Calculations on HgZnS2 (P63mc) (at 1.5 GPa) with r²SCAN yield a CBM effective mass of 0.11 m_e.

With r²SCAN, we obtain for GaAlB2N4 (Cm) (-1% biaxial strain in the (100) plane) a CBM effective mass of 0.79 m_e.

Calculations on AlB2-type holmium diboride (-1% biaxial strain in the (0001) plane) with WC yield an average v_F of 0.529 10⁵ m/s and a largest single-site spin moment (m_max) of 3.780 μB.

With r²SCAN, we obtain for K1 O5 V2 (Pmmn) a largest single-site spin moment (m_max) of 0.394 μB.

With GGA-PBEsol, we obtain for CaF2-type nickel disilicide (-3% uniaxial strain along [110]) a lowest optical-branch frequency at the BZ center (negative for an imaginary mode) of 302.7 1/cm.

With GFN1-xTB (tight binding), we obtain for Al4 As5 Ga1 (R3m) (+3.6% biaxial strain in the (0001) plane, other dimensions held) an elastic strain energy of 24.46 meV/atom and an average of the two in-plane principal stresses (tension taken as positive) of 4.449 GPa.

With DFT-LDA, we obtain for NiAl2 (P-3m1) (+1.5% biaxial strain in the (0001) plane, other dimensions held) a mean density of states in a window of roughly ±0.2 eV centred on E_F of 0.431 states/eV per atom.

In the lab, Na1 Zn13 (Fm-3c) shows a volume of 16.55 Å³/atom (diffraction). With SevenNet-l3i5 (machine-learned potential), we obtain for Na1 Zn13 (Fm-3c) a mean atomic volume of 16.6 Å^3/atom.

Calculations on chromium orthoniobate (I-4m2) (+0.5% biaxial strain in the (110) plane) with r2SCAN+rVV10 yield a net spin moment of 0.50 Bohr magnetons per atom.

Calculations on WMoS4 (R3m) (+1.5% biaxial strain in the (0001) plane) with PBE+D3(BJ) yield a length of lattice vector a of 3.202 angstrom, a unit cell dimension c of 35.80 angstrom, a mass density of 6.396 g/cm3, a mean nearest-neighbor separation of 2.413 angstrom, a d_min(S–first shell) of 2.410 angstrom and a largest S–ligand distance in the first coordination shell of 2.417 angstrom.

In experiments on unstrained AlN (hexagonal, P63mc), the band gap is 6.3 eV. Calculations on aluminium nitride (P6_3/mmc) (+0.75% uniaxial strain along [11-20]) with HSEsol yield a calculated band-gap energy of 6.14 eV.

Calculations on Ca2 Cu1 Ga1 Se4 (I-42m) with r²SCAN yield an enthalpy of formation of -1.20 eV atom⁻¹.

Calculations on Nb1 S3 Se1 W1 (P3m1) (+2% biaxial strain in the (0001) plane, other dimensions held) with GFN1-xTB (tight binding) yield a mean density of states in a window of roughly ±0.2 eV centred on E_F of 0.775 states/eV per atom, an elastic strain energy of 7.673 meV/atom and an average of the two in-plane principal stresses (tension taken as positive) of 3.331 GPa.

With PET-OMat-S (machine-learned potential), we obtain for cubic palladium diselenide a K_0 of 77 GPa.

Calculations on Ba4Y2ScAlSe10 (Cm) with GGA-PBEsol yield a mean atomic volume of 28.3 Å^3/atom.

With GGA-PBEsol, we obtain for Ga1 In1 P2 (Pmn2_1) (-1% uniaxial strain along [100]) a mean atomic volume of 22.5 Å^3/atom.

Calculations on a 2D form of Br1 N1 V1 (on the lattice of NbNBr) with GGA-PBE yield a mean density of states in a window of roughly ±0.2 eV centred on E_F of 1.186 states/eV per atom, a spin polarisation of the electronic states near the Fermi level of 100 % and a largest single-site spin moment (m_max) of 1.182 μB.

In the lab, FeNi (alloy, Fm-3m) shows a saturation moment per atom of 1.64 μB (magnetic induction). With GGA-PBEsol, we obtain for L10 FeNi (P4/mmm) a net spin moment of 1.58 Bohr magnetons per atom.

With GGA-PBE, we obtain for Li7 Mg1 (P-6m2) a mean density of states in a window of roughly ±0.2 eV centred on E_F of 0.489 states/eV per atom.

When PbTiO3 (I4/m) is measured, the volume is 14.65 Å³/atom (293 K, diffraction). Calculations on pre-perovskite lead titanium oxide with SevenNet-l3i5 (machine-learned potential) yield a mean atomic volume of 15.4 Å^3/atom.

Calculations on Cu1 Pb1 Se2 (P4/mmm) with GGA-PBE yield a mean density of states in a window of roughly ±0.2 eV centred on E_F of 0.631 states/eV per atom and an average v_F of 4.919 10⁵ m/s.

In experiments on CsSnCl3 (Pm-3m), the volume is 33.35 Å³/atom (diffraction). Calculations on cubic CsSnCl3 (Pm-3m) with r²SCAN yield a mean atomic volume of 34.6 Å^3/atom.

With GGA-PBEsol, we obtain for As3 Ca5 H1 (P6_3/mcm) an enthalpy of formation of -1.14 eV atom⁻¹.

With MACE-MPA-0 (machine-learned potential), we obtain for Ba2 Hf1 O6 Zr1 (Fm-3m) an isotropic aggregate V_P of 6.266 km/s, a transverse sound velocity v_t of the polycrystalline aggregate of 3.601 km/s and a θ_D^el of 481.2 K.